DFT results

Vanadium incorporated on the Mo sublattice (site 3 of 3) in a sheet of Mo₃W₂S₂Se₈ (substitution level 1/6) was studied in r2SCAN, where its largest local magnetic moment (spin contribution) equals 0.525 Bohr magnetons.

CuRuCaSrO₆ (R3) was studied in TM (remark: doubtful: the cell isn't fully relaxed), where its largest local magnetic moment (spin contribution) equals 1.494 Bohr magnetons.

Within GAM, trirutile Ta₂NiO₆ is found to have a largest local magnetic moment (spin contribution) of 1.549 Bohr magnetons. Experiment gives Ta2NiO6 (P42/mnm) an ordered moment of 1.93 μB (tri-rutile, for Ni, 2 K, neutron powder diffraction).

Ge incorporated on the Ta sublattice in monoclinic TaBiBa₂O₆ (substitution level 1/4) was studied in r2SCAN, where its largest local magnetic moment (spin contribution) equals 0.053 Bohr magnetons.

WMo2Cr (F-43m) was studied in PBEsol, where its largest local magnetic moment (spin contribution) equals 0.000 Bohr magnetons.

Within HSE06, the (001) face of FeF₂ (Pbcn) (9.8 Å thin film) (remark: not the ground state) is found to have a largest local magnetic moment (spin contribution) of 3.604 Bohr magnetons.

Within LDA+U, the (110) face of thortveitite-type Co₂P₂O₇ (5.0 Å thin film) is found to have a largest local magnetic moment (spin contribution) of 2.622 Bohr magnetons.

magnetite (Fe3O4) (Fd-3m) was studied in HSE06, where its largest local magnetic moment (spin contribution) equals 4.017 Bohr magnetons. When Fe3O4 (Fd-3m) is measured, the ordered moment is 3.7 μB (powder, for Fe, 298 K, B (octahedral) site, room temperature uncertain).

Within HSE06, the (010) face of double perovskite ReLa₂LiO₆ (11.3 Å thin film) (remark: doubtful: differences from other cells or methods may come from unequal k-meshes, smearings or other settings) is found to have a largest local magnetic moment (spin contribution) of 1.649 Bohr magnetons.

Within HISS, Mo₂YLaO₈ (I4̄m2) is found to have a largest local magnetic moment (spin contribution) of 0.547 Bohr magnetons.

Within r2SCAN+rVV10, MgVO2 (C2/m) is found to have a largest local magnetic moment (spin contribution) of 2.264 Bohr magnetons.

Within SOGGA, ZnMnF₄ (P2₁/c) (remark: not the ground state) is found to have a largest local magnetic moment (spin contribution) of 4.571 Bohr magnetons.

Vanadium incorporated on the Ti sublattice in TaTi₂Sc₃N₆ (C2/m) (substitution level 1/6) was studied in r2SCAN (remark: doubtful), where its largest local magnetic moment (spin contribution) equals 1.676 Bohr magnetons.

The (100) face of TiWHf₂O₈ (Cmm2) (10.0 Å thin film) was studied in HISS, where its largest local magnetic moment (spin contribution) equals 0.959 Bohr magnetons.

Within TASK, CuMg₂TeO₆ (P1) is found to have a largest local magnetic moment (spin contribution) of 0.684 Bohr magnetons.

The (001) face of scheelite VErO₄ (8.3 Å thin film) was studied in HSE06, where its largest local magnetic moment (spin contribution) equals 2.959 Bohr magnetons.